Computed values

GGA-PBE predicts that Sc3InGa2N6 [R3] has a theoretical density of 4.752 g/cc, a mean nearest-neighbor separation of 2.033 Å, a lattice parameter a of 5.972 Å, a c lattice constant of 16.06 Å, an average distance d_avg from In to the 4 nearest atoms of 2.204 Å and an average distance d_avg from Ga to the 4 nearest atoms of 2.006 Å.

GGA-PBEsol gives InGa2Al3As5P [Cm] a theoretical density of 4.433 g/cc, a mean nearest-neighbor separation of 2.431 Å, a lattice parameter a of 6.986 Å, a lattice constant b of 12.09 Å, a c lattice constant of 6.966 Å and a β angle of the conventional unit cell of 109.4 °.

GGA-PBEsol gives Li3GaIn2O6 [C2/m] a theoretical density of 5.612 g/cc, a mean nearest-neighbor separation of 2.077 Å, a lattice parameter a of 9.993 Å, a lattice constant b of 3.072 Å, a c lattice constant of 8.847 Å and a β angle of the conventional unit cell of 114.9 °.

GGA-PBEsol predicts that SnSiGe2 [P31m] has a theoretical density of 4.873 g/cc, a mean nearest-neighbor separation of 2.459 Å, a lattice parameter a of 7.124 Å, a c lattice constant of 6.794 Å, an average distance d_avg from Ge to the 4 nearest atoms of 2.523 Å and an average distance d_avg from Si to the 4 nearest atoms of 2.491 Å.

PBE+D3(BJ) gives As3P [R-3m] a theoretical density of 5.345 g/cc, a mean nearest-neighbor separation of 2.415 Å, a lattice parameter a of 7.420 Å, a c lattice constant of 9.997 Å, an average distance d_avg from As to the 3 nearest atoms of 2.501 Å and an average distance d_avg from P to the 3 nearest atoms of 2.415 Å.

GGA-PBEsol gives geikielite (magnesium metatitanate) a theoretical density of 3.912 g/cc, a mean nearest-neighbor separation of 1.901 Å, a lattice parameter a of 5.050 Å, a c lattice constant of 13.85 Å and an average distance d_avg from Ti to the 6 nearest atoms of 1.980 Å. As measured, it has a density of 3.84 g/cm³ (rhombohedral) and a = 5.055, c = 13.894 Å (ilmenite-type rhombohedral, powder XRD).

GGA-PBEsol gives Zn2Ni2TiSiO8 [Imm2] a theoretical density of 5.409 g/cc, a mean nearest-neighbor separation of 1.828 Å, a lattice parameter a of 5.794 Å, a lattice constant b of 5.823 Å, a c lattice constant of 8.226 Å and an average distance d_avg from Ni to the 6 nearest atoms of 2.059 Å.

GGA-PBE predicts that CdZnO2 [Cmmm] has a theoretical density of 5.698 g/cc, a mean nearest-neighbor separation of 2.052 Å, a lattice parameter a of 8.067 Å, a lattice constant b of 8.848 Å, a c lattice constant of 3.427 Å and an average distance d_avg from Cd to the 4 nearest atoms of 2.226 Å.

GGA-PBE gives NaLiTaNbO6 [R3] a theoretical density of 5.306 g/cc, a mean nearest-neighbor separation of 1.976 Å, a lattice parameter a of 5.324 Å, a c lattice constant of 15.29 Å, an average distance d_avg from Nb to the 3 nearest atoms of 1.894 Å and an average distance d_avg from Ta to the 3 nearest atoms of 1.929 Å.

GGA-PBEsol gives Y4Sc2InGaN8 [Cm] a theoretical density of 6.015 g/cc, a mean nearest-neighbor separation of 2.266 Å, a lattice parameter a of 21.77 Å, a lattice constant b of 3.302 Å, a c lattice constant of 5.742 Å and a β angle of the conventional unit cell of 96.74 °.

GGA-PBEsol gives PdSeTe [Pca21] a theoretical density of 8.101 g/cc, a mean nearest-neighbor separation of 2.605 Å, a lattice parameter a of 6.365 Å, a lattice constant b of 6.331 Å, a c lattice constant of 6.368 Å and an average distance d_avg from Te to the 3 nearest atoms of 2.696 Å.

GGA-PBEsol gives NaLiGe4N6 [Cm] a theoretical density of 4.780 g/cc, a mean nearest-neighbor separation of 1.884 Å, an average distance d_avg from Li to the 4 nearest atoms of 2.171 Å and an average distance d_avg from Na to the 4 nearest atoms of 2.365 Å.

GGA-PBE gives defect chalcopyrite cadmium gallium selenide a theoretical density of 4.988 g/cc, a mean nearest-neighbor separation of 2.488 Å, a lattice parameter a of 5.867 Å, a c lattice constant of 10.98 Å and an average distance d_avg from Ga to the 4 nearest atoms of 2.455 Å. Experimentally, it has a density of 5.32 g/cm³ (defect chalcopyrite) and a = 5.743, c = 10.73 Å (defect chalcopyrite, 298 K).

GGA-PBE gives CdHgMgZnSe4 [Aem2] a theoretical density of 5.407 g/cc, a mean nearest-neighbor separation of 2.557 Å, a lattice parameter a of 8.553 Å, a lattice constant b of 8.557 Å, a c lattice constant of 12.06 Å and an average distance d_avg from Zn to the 4 nearest atoms of 2.496 Å.

GGA-PBEsol predicts that Nb4As3P [C2] has a theoretical density of 7.779 g/cc, a mean nearest-neighbor separation of 2.565 Å, a lattice parameter a of 4.823 Å, a lattice constant b of 11.51 Å, a c lattice constant of 4.823 Å and a β angle of the conventional unit cell of 90.32 °.

PBE+D3(BJ) gives In3GaS4 [Pm] a theoretical density of 4.515 g/cc, a mean nearest-neighbor separation of 2.456 Å, a lattice parameter a of 6.602 Å, a lattice constant b of 3.800 Å, a c lattice constant of 8.249 Å and a β angle of the conventional unit cell of 105.4 °.

LDA gives BST50 (BaSrTi2O6) [Fm-3m] a theoretical density of 5.822 g/cc, a mean nearest-neighbor separation of 2.113 Å, a lattice parameter a of 7.805 Å, an average distance d_avg from Sr to the 12 nearest atoms of 2.759 Å and an average distance d_avg from Ba to the 12 nearest atoms of 2.759 Å.

GGA-PBEsol gives Ga2AlAs3 [Cm] a theoretical density of 4.753 g/cc, a mean nearest-neighbor separation of 2.453 Å, a lattice parameter a of 17.44 Å, a lattice constant b of 4.014 Å, a c lattice constant of 8.026 Å and a β angle of the conventional unit cell of 103.3 °.

GGA-PBE predicts that NbAu3 [Fm-3m] has a theoretical density of 15.98 g/cc, a mean nearest-neighbor separation of 2.847 Å, a lattice parameter a of 6.575 Å, an average distance d_avg from Nb to the 8 nearest atoms of 2.847 Å and an average distance d_avg from Au to the 8 nearest atoms of 2.847 Å.

GGA-PBE gives ScGaN2 [P4/mmm] a theoretical density of 5.472 g/cc, a mean nearest-neighbor separation of 2.206 Å, an average distance d_avg from Sc to the 6 nearest atoms of 2.212 Å and an average distance d_avg from Ga to the 6 nearest atoms of 2.212 Å.

GGA-PBEsol predicts that Cu3Au-type Cu3Pt has a theoretical density of 12.96 g/cc, a mean nearest-neighbor separation of 2.595 Å, a lattice parameter a of 3.669 Å, an average distance d_avg from Cu to the 12 nearest atoms of 2.595 Å and an average distance d_avg from Pt to the 12 nearest atoms of 2.595 Å. In the lab, it shows a = 3.68 Å (cP4).

r²SCAN predicts that Y2ScInAl8N12 [Cm] has a theoretical density of 4.144 g/cc, a mean nearest-neighbor separation of 1.935 Å, a lattice parameter a of 11.67 Å, a lattice constant b of 9.958 Å, a c lattice constant of 5.697 Å and a β angle of the conventional unit cell of 119.2 °.

GGA-PBEsol predicts that Co3NiGeSi3 [Pm] has a theoretical density of 6.888 g/cc, a mean nearest-neighbor separation of 2.268 Å, a lattice parameter a of 5.206 Å, a lattice constant b of 3.098 Å, a c lattice constant of 5.864 Å and a β angle of the conventional unit cell of 90.11 °.

GGA-PBEsol gives Ga5AlN3As3 [Pm] a theoretical density of 5.472 g/cc, a mean nearest-neighbor separation of 2.113 Å, a lattice parameter a of 6.213 Å, a lattice constant b of 3.561 Å, a c lattice constant of 8.810 Å and a β angle of the conventional unit cell of 90.41 °.

GGA-PBEsol gives Hf8B3NO4 [R-3m] a theoretical density of 13.01 g/cc, a mean nearest-neighbor separation of 2.283 Å, a lattice parameter a of 6.536 Å, a c lattice constant of 15.93 Å, an average distance d_avg from B to the 6 nearest atoms of 2.275 Å and an average distance d_avg from N to the 6 nearest atoms of 2.258 Å.

GGA-PBE predicts that Co2NiFe [P4/mmm] has a theoretical density of 8.685 g/cc, a mean nearest-neighbor separation of 2.497 Å, a lattice parameter a of 3.531 Å, a c lattice constant of 3.564 Å, an average distance d_avg from Ni to the 12 nearest atoms of 2.505 Å and an average distance d_avg from Co to the 12 nearest atoms of 2.505 Å.

GGA-PBEsol gives Cs2SnPbF6 [P4/mmm] a theoretical density of 5.452 g/cc, a mean nearest-neighbor separation of 2.554 Å, an average distance d_avg from Pb to the 6 nearest atoms of 2.403 Å and an average distance d_avg from Sn to the 6 nearest atoms of 2.351 Å.

GGA-PBE predicts that K2Na2Pb2PN3 [Fmm2] has a theoretical density of 4.233 g/cc, a mean nearest-neighbor separation of 2.503 Å, a lattice parameter a of 8.400 Å, a lattice constant b of 8.451 Å, a c lattice constant of 13.52 Å and an average distance d_avg from N to the 4 nearest atoms of 2.376 Å.

GGA-PBE predicts that Al3GaSbAs3 [R3m] has a theoretical density of 4.095 g/cc, a mean nearest-neighbor separation of 2.523 Å, a lattice parameter a of 8.297 Å, a c lattice constant of 10.14 Å, an average distance d_avg from Al to the 4 nearest atoms of 2.536 Å and an average distance d_avg from Ga to the 4 nearest atoms of 2.551 Å.

rev-vdW-DF2 gives alpha-germanium monosulfide a theoretical density of 4.176 g/cc, a mean nearest-neighbor separation of 2.461 Å, a lattice parameter a of 10.56 Å, a lattice constant b of 3.685 Å, a c lattice constant of 4.277 Å and an average distance d_avg from S to the 3 nearest atoms of 2.465 Å. Measurements on it find a density of 4.2 g/cm³ (orthorhombic, B16 type) and a = 10.481, b = 3.646, c = 4.299 Å (diffraction, on the paper's own axes).

GGA-PBE gives LaLuSc2Al4O12 [C2/m] a theoretical density of 5.057 g/cc, a mean nearest-neighbor separation of 1.929 Å, a lattice parameter a of 23.81 Å, a lattice constant b of 3.383 Å, a c lattice constant of 5.922 Å and a β angle of the conventional unit cell of 104.3 °.

GGA-PBE predicts that CaGa2Si2 [I4/mmm] has a theoretical density of 3.902 g/cc, a mean nearest-neighbor separation of 2.686 Å, a lattice parameter a of 4.563 Å, a c lattice constant of 9.636 Å, an average distance d_avg from Ga to the 5 nearest atoms of 2.547 Å and an average distance d_avg from Si to the 5 nearest atoms of 2.693 Å.